First-principles data

According to r2SCAN, GaCdCuS3 (space group Cm) has a volume of 20.7 Å³ per atom.
When MgCuSb (F-43m) is measured, the volume is 19.55 Å³/atom (diffraction). According to PBEsol, half-Heusler MgCuSb (space group F-43m) has a volume of 19.5 Å³ per atom.
As measured, PbSCNCl (Pnma) has a volume of 20.74 Å³/atom (293 K, diffraction). At the r2SCAN level, PbSCNCl (space group C2/m) shows a volume of 22.2 Å³ per atom.
At the r2SCAN level, YC4 (space group Cmcm) shows a volume of 11.4 Å³ per atom.
Experiment gives ScCuO2 (R-3m) a volume of 12.75 Å³/atom (diffraction). At the r2SCAN level, delafossite ScCuO2 (space group R-3m) shows a volume of 12.8 Å³ per atom.
According to r2SCAN, SrCa(TeO3)2 (space group P21/c) has a volume of 16.2 Å³ per atom.
At the r2SCAN+rVV10 level, Sr4Ge4SeS7 (space group P21) shows a volume of 23.9 Å³ per atom.
According to r2SCAN, LaSeF (space group P63/mmc) has a volume of 21.2 Å³ per atom.
According to r2SCAN, RuSc2Li (space group Fm-3m) has a volume of 17.3 Å³ per atom.
Experiment gives TiMgO3 (R-3) a volume of 10.25 Å³/atom (diffraction). At the r2SCAN+rVV10 level, ilmenite TiMgO3 (no spin) shows a volume of 10.2 Å³ per atom.
At the r2SCAN level, NiGe2 (space group Cmce) shows a volume of 14.8 Å³ per atom.
According to HSE06, KNaNb2N4 (space group I-4) has a volume of 17.1 Å³ per atom.
At the r2SCAN+rVV10 level, PtY6I10 (space group P-1) shows a volume of 36.9 Å³ per atom.
At the PBEsol level, Nb3Re (space group Immm) shows a volume of 16.6 Å³ per atom.
In the lab, Sn4Sr (Cmcm) shows a volume of 28.32 Å³/atom (293 K, diffraction). According to r2SCAN, Sn4Sr (space group Cmcm) has a volume of 29.0 Å³ per atom.
At the r2SCAN level, TiURb2O6 (space group P4/nmm) shows a volume of 14.5 Å³ per atom.
When InLiS2 (Pna21) is measured, the volume is 22.43 Å³/atom (diffraction). At the r2SCAN level, chalcopyrite InLiS2 shows a volume of 22.9 Å³ per atom.
According to r2SCAN, Rh4Ru3P4 (space group P-6m2) has a volume of 13.4 Å³ per atom.
At the PBEsol level, Bi2SrO4 (space group C2/m) shows a volume of 18.2 Å³ per atom.
As measured, CuFeO2 (R-3m) has a volume of 11.41 Å³/atom (diffraction). According to r2SCAN+U, delafossite CuFeO2 (space group R-3m) has a volume of 11.4 Å³ per atom.
At the PBE level, InCdPt (space group P4/nmm) shows a volume of 22.6 Å³ per atom.
At the r2SCAN+rVV10 level, SnLiN (space group R-3m) shows a volume of 14.9 Å³ per atom.
According to r2SCAN+rVV10, BiBa2I (space group R-3m) has a volume of 46.1 Å³ per atom.
According to r2SCAN, Pd2Ca7Sr (space group C2/m) has a volume of 35.2 Å³ per atom.